Calculated properties

We ran PBEsol on the (010) facet of BaPbSn$_{2}$S$_{4}$ [C2/m, monoclinic] (8.4 Å thin film) and found that its surface formation energy is 0.30 J/m^2.

When WPt [P4/mmm] is calculated with optB88-vdW, the formation energy is -0.19 eV/atom.

We ran r2SCAN on the (11$\bar{2}$0) facet of Ca$_{2}$P [R$\bar{3}$m, rhombohedral] (18.7 Å thin film) and found that its mean density of states in a window of roughly ±0.2 eV centred on E$_{F}$ is 0.455 states/eV per atom.

We ran LDA on the (11$\bar{2}$0) facet of AgCrTe$_{2}$ [R3m, rhombohedral] (4.1 Å thin film) and found that its highest spin moment of any atom is 3.431 μB.

We ran PBE on CoNi$_{2}$Si$_{6}$ [I4/mmm, tetragonal] and found that its atomic volume is 13.1 Å3/atom.

As measured, Te (A8, P3121) has a work function of 4.73 eV (thermionic). We ran LDA on the (001) facet of Te (tellurium) [Pm$\bar{3}$m, cubic] (6.4 Å thin film) and found that its WF is 4.94 eV.

In the lab, InAs (F-43m) shows a shear modulus of 29.5 GPa (isotropic average of measured elastic constants), a Young's modulus of 74 GPa, a C11 of 83 GPa, a C12 of 45.26 GPa (zincblende, 298 K, n-type, ultrasound), a C44 of 39.59 GPa and a Poisson's ratio of 0.28 (polycrystal). We ran optB88-vdW on zincblende indium(III) arsenide (remark: doubtful) and found that its Hill shear modulus is 17.12 GPa, its Hill-averaged Young's modulus is 45.90 GPa, its elastic stiffness coefficient c$_{11}$ is 63.97 GPa, its elastic stiffness coefficient c$_{12}$ is 40.08 GPa, its elastic stiffness coefficient c$_{44}$ is 21.78 GPa and its VRH Poisson's ratio is 0.341.

We ran PBEsol on ordered ZrGe$_{0.5}$Si$_{1.5}$ [C2, monoclinic] and found that its atomic volume is 16.5 Å3/atom.

When TaW$_{2}$Mo$_{3}$ [Cmm2, orthorhombic] is calculated with MACE-MPA-0 (machine-learned potential), the lowest zone-center optical phonon frequency (negative if imaginary) is 66.21 cm-1.

When zincblende Si$_{0.5}$Ge$_{0.5}$ is calculated with LDA, the θ$_{D}$ from elastic constants is 470.5 K.

We ran PBE on the (100) surface of ZrO2 [P42/nmc] (7.2 Å film) and found that its ionisation energy is 5.83 eV.

When the (11$\bar{2}$0) facet of PbSiGe$_{2}$ [R3m, rhombohedral] (6.2 Å thin film) is calculated with PBE, the mean density of states in a window of roughly ±0.2 eV centred on E$_{F}$ is 0.546 states/eV per atom.

We ran LDA on ordered Sn$_{2.5}$Ge$_{0.5}$C$_{2}$ [R3m, rhombohedral] and found that its theoretical band gap E$_{g}$ is 0.00 eV.

When the (010) facet of HfSnO$_{4}$ [Cmmm, orthorhombic] (10.3 Å thin film) is calculated with PBE, the theoretical band gap E$_{g}$ is 1.27 eV.

We ran PBEsol on a neutral Ga vacancy in Cu2GaAlO4 [P-3m1] (32-atom cell, from the pure elements) (remark: doubtful: it includes the strain energy of another functional's geometry) and found that its formation enthalpy is 6.88 eV.

When a P substitutional on C (next to 1 Si and 3 V) in VSiC$_{2}$ [P3m1, trigonal] (doped with 5.56% phosphorus) is calculated with PBEsol, the mean density of states in a window of roughly ±0.4 eV centred on E$_{F}$ is 0.495 states/eV per atom, the total spin magnetic moment of the cell is 0.005 μB and the highest spin moment of any atom is 0.001 μB.

In experiments on bulk NbSe2 (P63/mmc), the band gap is 0 eV (a metal, no gap). When a sheet of 2H-niobium diselenide [P6$_{3}$/mmc, hexagonal] (1-layer-thick film) is calculated with LDA (VWN), the theoretical band gap E$_{g}$ is 0.00 eV.

When the (11$\bar{2}$0) facet of MnHgSeTe [P3m1, trigonal] (8.8 Å thin film) is calculated with HSE06 (remark: not the ground state), the highest spin moment of any atom is 4.488 μB.

We ran PBE on ordered Ge$_{0.5}$Si$_{0.5}$S$_{2}$ [I$\bar{4}$, tetragonal] and found that its harmonic mean of the directional hole effective masses is 1.240 mₑ.

When a sheet of MoSe2 [P21/m] (2 layers) is calculated with MACE-MPA-0+D3(BJ) (machine-learned potential), the cleavage energy is 0.51 J/m^2.

We ran PBEsol on the (10$\bar{1}$1) facet of SnP$_{3}$ (tin triphosphide) [R$\bar{3}$m, rhombohedral] (16.3 Å thin film) and found that its mean density of states in a window of roughly ±0.2 eV centred on E$_{F}$ is 0.196 states/eV per atom.

We ran PBE+D3 on the (11-20) surface of CaCd2As2 [P-3m1] (6.7 Å film) and found that its theoretical band gap E$_{g}$ is 0.20 eV.

We ran PBEsol on ordered Mg$_{0.5}$Hg$_{0.5}$S [R3m, rhombohedral] and found that its highest zone-center phonon frequency of the computed cell is 333.7 cm-1.

When a neutral vacant S site in CuC$_{2}$N$_{2}$S$_{2}$ [P$\bar{1}$, triclinic] (cell size N$_{atoms}$ = 28) is calculated with PBE+D3(BJ), the average nearest-neighbor outward relaxation at the defect site is 0.145 Å and the greatest distance moved by any host atom is 0.592 Å.

We ran PBEsol on a neutral vacant Si site (site 1 of 5) in SnSi$_{13}$ [R3, rhombohedral] (42-atom cell, Si-rich growth conditions) (remark: doubtful) and found that its formation enthalpy is 2.71 eV.

We ran MS2 on Ti$_{2}$GaAs$_{3}$ [P$\bar{6}$m2, hexagonal] and found that its mean density of states in a window of roughly ±0.4 eV centred on E$_{F}$ is 0.541 states/eV per atom.

We ran revPBE+D3 on CsKTeCl$_{6}$ [F$\bar{4}$3m, cubic] (remark: doubtful: the cell and its end members may not have kept one structure) and found that its enthalpy of mixing ΔH$_{mix}$ from the Fm$\bar{3}$m end members Cs$_{2}$TeCl$_{6}$ and K$_{2}$TeCl$_{6}$ is 9.879 meV atom⁻¹.

We ran PBEsol on a neutral vacant As site (site 2 of 2) in ordered AlP$_{0.25}$As$_{0.75}$ [Amm2, orthorhombic] (supercell size: 32 atoms, reference: pure elements) and found that its formation enthalpy is 3.80 eV.

When a N substitutional on O (site 1 of 4) in ordered Ge$_{0.5}$Si$_{0.5}$O$_{2}$ [P2$_{1}$, monoclinic] (substituted fraction x = 1/16) is calculated with PBEsol, the cell length a is 5.039 Å, the unit cell dimension b is 5.040 Å, the cell parameter along the c axis is 7.004 Å, the doped-site bond distance d$_{avg}$, averaged over the 2 nearest neighbours is 1.773 Å and the volume change per atom is 0.610 %.

We ran PBE+D3(BJ) on a sheet of Hf$_{3}$Se$_{5}$Te [R3, rhombohedral] (1-layer-thick film) and found that its ionisation energy is 5.20 eV.

In experiments on FeC2N2S2 (C2/m), the ordered moment is 4.95 μB (for Fe, 10 K, neutron powder diffraction). When FeC$_{2}$N$_{2}$S$_{2}$ [C2/m, monoclinic] is calculated with PBEsol, the mean density of states in a window of roughly ±0.2 eV centred on E$_{F}$ is 0.476 states/eV per atom, the spin polarization around the Fermi energy is -88.74 % and the highest spin moment of any atom is 3.274 μB.

When a vanadium substitutional on Ta in TaMoS$_{3}$Te [P3m1, trigonal] (substituted fraction x = 1/4) is calculated with r2SCAN+D3(BJ)-ATM (remark: doubtful), the substitutional energy is 0.36 eV.